Calculated properties

Measurements on Na2O (Fm-3m) find a volume of 14.25 Å³/atom (diffraction). According to PET-OMAD-S+D3(BJ) (machine-learned potential), Na2O (Pn-3m, cubic) has a mean atomic volume of 20 Å^3/atom.

According to AM05, ordered Cd0.5Zn0.5S (P3m1, trigonal) (uniaxially strained by +2% along [0001]) has a mean atomic volume of 23 Å^3/atom.

At the PBE+D3(BJ) level, ordered MgS0.25Se0.75 (Pm, monoclinic) shows a computed bandgap of 2.8 eV.

At the MACE-MPA-0 (machine-learned potential) level, MoTiZrSi6 (P2, monoclinic) (remark: without LO-TO splitting) shows a highest-frequency Γ mode without LO–TO splitting of 380 1/cm.

According to PBEsol, a sheet of In2SeS (remark: doubtful) has a conduction band minimum below the vacuum level of 4.4 eV.

According to PBEsol, AlIn2P2As (P3m1, trigonal) (P = 6 GPa) has a computed Eg (direct) of 0.956 eV.

According to PBE+D3(BJ), ordered MoSSe0.25Te0.75 (Cm, monoclinic) has a computed Eg (direct) of 0.575 eV.

According to PBEsol, CoPdTe2Se2 (P2/m, monoclinic) has a mean atomic volume of 21 Å^3/atom.

According to PW91, hexagonal close-packed Ta has a density of electronic states g(E) within roughly 0.2 eV on either side of the Fermi level of 1.290 states/eV per atom and an average vF of 4.944 10⁵ m/s.

Experiment gives CsSnCl1.5Br1.5 (alloy, Pm-3m) a band gap of 2.26 eV (diffuse reflectance). At the HSE06@PBE level, Cs2Sn2Cl3Br3 (P-4m2) shows a computed Eg (direct) of 1.435 eV.

At the PBEsol level, WZrAg2O6 (R-3, rhombohedral) shows a calculated density of 7.989 g/cc, a nearest-neighbor distance averaged over all atoms of 2.027 Å, an a of 5.498 Å, a cell parameter along the c axis of 13.98 Å and an average distance from the Ag site to its first coordination shell of 2.489 Å.

According to HSE06@PBE, W2AgLaO8 (C2/m, monoclinic) (-2% equibiaxial strain in (001)) has a computed Eg (direct) of 4.830 eV.

At the PBE level, Zr2AlAuO6 (Pmm2, orthorhombic) (P = 5 GPa) shows a mean atomic volume of 13 Å^3/atom.

Experimentally, TaLiO3 (R3c) has a volume of 10.57 Å³/atom (293 K, diffraction). According to r2SCAN, paraelectric TaLiO3 has a mean atomic volume of 11 Å^3/atom.

At the TPSS level, a 2D sheet of C (+2.4% in-plane biaxial strain) shows an E_vac − EF of 4.3 eV.

According to r2SCAN, PbSiGe2 (P-4m2, tetragonal) (-1% equibiaxial strain in (001)) has a lattice strain Δd/d0 of the (001) planes of 0.841 %.

According to PBEsol, a sheet of InTe (on the lattice of InSe) has a nearest-neighbor distance averaged over all atoms of 2.765 Å, an out-of-plane distance between the outermost atoms of 5.847 Å and a Te-site bond length averaged over the 3 nearest neighbours of 2.779 Å.

According to WC, Pt6SbAs (I4mm) has a computed bandgap of 0.0 eV.

Experiment gives YAlO3 (P63/mmc) a volume of 12.34 Å³/atom (diffraction). According to PBEsol, cubic perovskite YAlO3 (Pm-3m) has a mean atomic volume of 10 Å^3/atom.

According to PBEsol, AlLuO3 (R3c, rhombohedral) has a mean atomic volume of 10 Å^3/atom.

At the HSE06@PBE level, LaAgNCl (R3m, rhombohedral) (under biaxial strain of +3% in the (0001) plane, other dimensions fixed) shows a computed bandgap of 2.7 eV.

At the PBEsol level, PbSn (R-3m) (+3% biaxial strain in the (10-10) plane, other dimensions held) (remark: doubtful) shows a strain-induced change in total energy of 15.16 meV per atom.

At the PBE level, TiMo (Cmmm) shows a density of electronic states g(E) within roughly 0.2 eV on either side of the Fermi level of 1.210 states/eV per atom and an average vF of 4.400 10⁵ m/s.

Experiment gives unstrained GaN (hexagonal, P63mc) a band gap of 3.4 eV. According to GW (G₀W₀@PBE), wurtzite GaN (P63mc) (-1% uniaxial strain along [0001]) has a computed bandgap of 3.2 eV.

At the PBE level, ordered Mg2Sn0.5Si0.5O4 (P2/m, monoclinic) (P = 12 GPa) shows a distance from magnesium to the furthest atom in its first coordination sphere of 2.294 Å and a volume change of -7.799 %.

At the PBE level, ordered Cd0.5Zn0.5O (Cm, monoclinic) (-0.75% equibiaxial strain in (001)) shows a distance from oxygen to the furthest atom in its first coordination sphere of 2.257 Å and a lattice strain Δd/d0 of the (001) planes of 0.872 %.

According to PBEsol, ordered Mg2Ge0.5Si0.5O4 (P3m1, trigonal) has a computed Eg (direct) of 3.908 eV.

At the PBEsol level, ReSnS4 (Imma, orthorhombic) shows a density of electronic states g(E) within roughly 0.4 eV on either side of the Fermi level of 0.589 states/eV per atom and a highest spin magnetic moment among all atomic sites of 0.000 μB.

According to PBEsol, MnMo6Se8 (R-3, rhombohedral) has an E_f of -0.5 eV per atom.

Experimentally, unstrained CdSe (P63mc) has a band gap of 1.74 eV (300 K). At the HSE06@PBE level, wurtzite CdSe (P63mc, hexagonal) (+1.6% equibiaxial strain in (0001)) shows a computed Eg (direct) of 1.389 eV.

According to PBE+D3(BJ), SnWS2Se2 (P-6m2) has a mean atomic volume of 21 Å^3/atom.

According to vdW-DF-cx, RuSi2 (Fm-3m, cubic) (fixed NiSi2 cell) has a density of electronic states g(E) within roughly 0.2 eV on either side of the Fermi level of 0.632 states/eV per atom and an average vF of 6.311 10⁵ m/s.